beta-WP2, +2% biaxial strain in the (001) plane by HSE06 → density of states within about 0.2 eV of the Fermi level 0.158 states/eV per atom, energy relative to the unstrained cell 15.72 meV/atom, mean in-plane stress, positive in tension 8.429 GPa
Ba2N2H [C2/c, No. 15] by LDA (remark: doubtful: it includes the strain energy of another functional's geometry) → formation energy -0.8 eV per atom
In4NP2As [R3m, No. 160], at 2 GPa by HSE06 → density of states within about 0.2 eV of the Fermi level 0.042 states/eV per atom
FrBrCl [C2/m, No. 12] by DD-r2SCANH → theoretical smallest direct gap 4.632 eV
Lu2RhNi3 [R-3m, No. 166] by r2SCAN+rVV10 → volume 15 Å³ per atom
LaPdGa2Si [Imm2, No. 44] by PET-OMat-S (machine-learned potential) → lowest optical phonon at the zone centre (negative if imaginary) 32.78 cm⁻¹
Ag2Rh3Zn [P4/mmm, No. 123], on the lattice of Ag2Cu3Zn by HSE06 → theoretical band gap 0.0 eV
Nb6As5P [P-62m] by MACE-MPA-0 (machine-learned potential) → elastic constant C44 140.0 GPa, Poisson's ratio (Hill average) 0.235, longitudinal speed of sound in a polycrystal 6.272 km/s, transverse speed of sound in a polycrystal 3.692 km/s, elastic Debye temperature 472.2 K
Ta5Mo [Cmmm, No. 65] by r²SCAN → volume 18 Å³ per atom
Cu2AuSn2 [P3m1, No. 156], at 3 GPa by r²SCAN → density of states within about 0.2 eV of the Fermi level 0.364 states/eV per atom
defect chalcopyrite ZnGa2Te4 [I-4] by revPBE0 → theoretical smallest direct gap 2.583 eV [experiment: band gap = 1.35 eV (defect chalcopyrite, 298 K, structure assignment uncertain)]
InAlB2P4 [Pmm2, No. 25] by AK13 → mean electron effective mass 0.48 electron masses
3R-MoS2, at 2 GPa by optPBE-vdW (remark: without LO-TO splitting) → highest zone-center phonon frequency 452 cm⁻¹ [experiment: MoS2 (P63/mmc) at ambient pressure: highest zone-centre phonon = 470 cm⁻¹ (300 K, infrared reflectivity)]
Ta2ZrN3 [P6_3/mmc, No. 194] by HSE06 → formation energy -1.1 eV per atom
rhombohedral LaFeO3 [R-3c], at 2.5 GPa by HSE06 → net magnetic moment 1.0 μB per atom [experiment: LaFeO3 (orthorhombic perovskite, Pnma) at ambient pressure: saturation moment per atom = 0.0088 μB (single crystal, in a saturating field, weak ferromagnetic moment of canted antiferromagnet, bulk)]
Rb3Ag3Sb2 [R-3m, No. 166] by HLE16 → mean electronic relative permittivity 5.413, long-wavelength refractive index (mean over directions) 2.327
RuCu3Ni2 [P3m1, No. 156] by r²SCAN → theoretical band gap 0.0 eV
TiAg2Zn [I4/mmm] by PBEsol → lowest optical phonon at the zone centre (negative if imaginary) 119.6 cm⁻¹, electron-phonon coupling constant λ 0.308, electrons' mean free path at 300 K 5.852 nm
SrMgSbH [P3m1, No. 156] by HSE06 → mean electron effective mass 0.27 electron masses
Ba3Sc4O9 [R-3, No. 148] by MACE-MPA-0+D3(BJ) (machine-learned potential) (remark: without LO-TO splitting) → highest zone-center phonon frequency 709 cm⁻¹
hexagonal Mn3Ge [P63/mmc], +1.2% biaxial strain in the (11-20) plane by PBEsol (remark: without LO-TO splitting) → highest zone-center phonon frequency 311 cm⁻¹
In2Al4P5As [P3m1, No. 156] by SevenNet-0 (machine-learned potential) → bulk modulus 71 GPa
ordered ZrS0.5Se1.5 [P1, No. 1] by HSE06+D3(BJ) → theoretical band gap 1.1 eV
HfNb2CN2 [I4mm] by optB88-vdW → volume 11 Å³ per atom
Ta3In [P4/mmm, No. 123], +0.8% uniaxial strain along [001] by LDA → volume 18 Å³ per atom
rock-salt CaO [Fm-3m], at 4 GPa by r²SCAN (remark: without LO-TO splitting) → highest zone-center phonon frequency 307 cm⁻¹ [experiment: CaO (Fm-3m) at ambient pressure: highest zone-centre phonon = 295 cm⁻¹ (infrared dielectric response)]
HgAsP [R3m] by r²SCAN → bulk modulus 24 GPa
Sn2Nb2O7 [C2/m, No. 12] by DD-RSH-CAM+SOC → theoretical band gap 2.9 eV [experiment: Sn2Nb2O7 (pyrochlore, cubic, Fd-3m): band gap = 2.22 eV (powder, UV-vis diffuse reflectance)]
MnPtCoNi5 [P4/mmm] by r2SCAN+rVV10 → volume 11 Å³ per atom
AlN [F-43m], +1% biaxial strain in the (001) plane by optB88-vdW → energy relative to the unstrained cell 1.736 meV/atom, mean in-plane stress, positive in tension 2.562 GPa
PdNiAuIn [Pmmm], -2% biaxial strain in the (001) plane by HSE03 (remark: without LO-TO splitting) → highest zone-center phonon frequency 206 cm⁻¹
ScAg5 [P4/mmm, No. 123] by PBEsol → volume 18 Å³ per atom